DFT results

crystal & space group & theory & remark & bulk over shear modulus & longitudinal sound speed [km/s] & transverse sound speed [km/s] & mean sound speed [km/s] & Debye temperature [K] & minimum lattice thermal conductivity [W/(m K)] & measured \\
\hline
Sc4AgAu2Zn & R-3m & r2SCAN meta-GGA & metallic, and in good metals electrons carry most of the heat & 2.42 & 4.42 & 2.28 & 2.56 & 284 & 0.70 & - \\
NiAl2O4 & Cm & r2SCAN+U & - & 2.02 & 9.05 & 4.94 & 5.51 & 780 & 2.4 & - \\
AgBi3O6 & P2/m & r2SCAN meta-GGA & - & 2.64 & 3.79 & 1.90 & 2.13 & 256 & 0.68 & - \\
SrIr2GeAs & I4mm & r2SCAN meta-GGA & metallic, and in good metals electrons carry most of the heat & 1.91 & 3.63 & 2.02 & 2.25 & 247 & 0.58 & - \\
BaPtZn3 & Imma & r2SCAN meta-GGA & metallic, and in good metals electrons carry most of the heat & 2.73 & 3.47 & 1.72 & 1.93 & 204 & 0.48 & - \\
VMoRh6 & P-6m2 & r2SCAN meta-GGA & metallic, and in good metals electrons carry most of the heat & 2.00 & 6.45 & 3.53 & 3.94 & 490 & 1.3 & - \\
BaAg2AsSe4 & I222 & r2SCAN+rVV10 & metallic, and in good metals electrons carry most of the heat & 3.81 & 3.02 & 1.33 & 1.50 & 150 & 0.35 & - \\
CsCu2ICl2 & P21/m & r2SCAN+rVV10 & - & 2.53 & 2.51 & 1.28 & 1.43 & 141 & 0.31 & - \\
cubic Ti3Sb & - & r2SCAN meta-GGA & metallic, and in good metals electrons carry most of the heat & 1.87 & 5.78 & 3.23 & 3.59 & 409 & 1.0 & Debye temperature 251 K (polycrystal, calorimetric, T³ term of the low-temperature heat capacity) \\
LaBi2Cu2O4Se2 & I4/mmm & r2SCAN+rVV10 & metallic, and in good metals electrons carry most of the heat & 1.94 & 3.93 & 2.17 & 2.42 & 278 & 0.69 & - \\
Gd16Ir4In4O & F-43m & r2SCAN meta-GGA & metallic, and in good metals electrons carry most of the heat & 2.24 & 3.37 & 1.78 & 2.00 & 201 & 0.44 & - \\
MgPd2Au & P4/mmm & r2SCAN meta-GGA & metallic, and in good metals electrons carry most of the heat & 3.10 & 4.19 & 1.99 & 2.24 & 265 & 0.72 & - \\
CuAl2CrTi2S8 & Cm & r2SCAN meta-GGA & - & 2.07 & 6.75 & 3.66 & 4.08 & 464 & 1.1 & - \\
ZrRuRhGa & F-43m & r2SCAN meta-GGA & metallic, and in good metals electrons carry most of the heat & 2.10 & 5.85 & 3.16 & 3.52 & 422 & 1.1 & - \\
ZrAu4Zn3 & R-3m & r2SCAN meta-GGA & metallic, and in good metals electrons carry most of the heat & 4.38 & 3.59 & 1.50 & 1.70 & 197 & 0.56 & - \\
CuMgMn4O8 & P1 & r2SCAN+U & - & 2.94 & 6.90 & 3.34 & 3.75 & 505 & 1.5 & - \\
Y2ScAlO6 & P21/c & r2SCAN meta-GGA & - & 1.87 & 8.10 & 4.52 & 5.03 & 670 & 1.9 & - \\
Cu2ZnTeO6 & C2/c & r2SCAN meta-GGA & - & 4.05 & 5.72 & 2.46 & 2.78 & 357 & 1.1 & - \\
CoGeF6 & R-3 & r2SCAN+U & - & 1.04 & 4.35 & 2.82 & 3.10 & 404 & 1.1 & - \\
NaCN2H (sodium hydrogen cyanamide) & Pbcm & r2SCAN meta-GGA & - & 1.87 & 5.36 & 2.99 & 3.33 & 439 & 1.2 & - \\
ScMoRh6 & P4/mmm & r2SCAN meta-GGA & metallic, and in good metals electrons carry most of the heat & 1.71 & 6.31 & 3.62 & 4.02 & 492 & 1.3 & - \\
LaTaS4 & I41/amd & r2SCAN+rVV10 & - & 3.56 & 4.18 & 1.89 & 2.13 & 209 & 0.48 & - \\
Y4Al4O11 & P1 & r2SCAN meta-GGA & - & 1.64 & 8.03 & 4.66 & 5.17 & 699 & 2.0 & - \\
Sc3RuIr2 & P-3m1 & r2SCAN meta-GGA & metallic, and in good metals electrons carry most of the heat & 2.06 & 5.21 & 2.83 & 3.15 & 369 & 0.94 & - \\
Ir7Si & Fm-3m & r2SCAN meta-GGA & metallic, and in good metals electrons carry most of the heat & 1.70 & 5.56 & 3.19 & 3.55 & 438 & 1.1 & - \\
K2SrNi(NO2)6 & Fm-3 & r2SCAN+U & - & 2.03 & 4.67 & 2.55 & 2.84 & 359 & 0.98 & - \\
C13H10BrNO2 & P-1 & r2SCAN+rVV10 & - & 2.32 & 3.33 & 1.74 & 1.95 & 267 & 0.80 & - \\
BaMnAsF & P4/nmm & r2SCAN meta-GGA & - & 1.66 & 4.21 & 2.43 & 2.70 & 287 & 0.65 & - \\
ScHfNiIr & F-43m & r2SCAN meta-GGA & metallic, and in good metals electrons carry most of the heat & 3.11 & 4.43 & 2.10 & 2.36 & 277 & 0.74 & - \\
YCu2AlGe & I4mm & r2SCAN meta-GGA & metallic, and in good metals electrons carry most of the heat & 2.05 & 5.29 & 2.88 & 3.21 & 372 & 0.93 & - \\
Sc2PtSi & P21/m & r2SCAN meta-GGA & metallic, and in good metals electrons carry most of the heat & 2.06 & 5.19 & 2.81 & 3.14 & 352 & 0.85 & - \\
Y5Zr & Cm & r2SCAN meta-GGA & metallic, and in good metals electrons carry most of the heat & 1.56 & 4.27 & 2.51 & 2.78 & 262 & 0.52 & - \\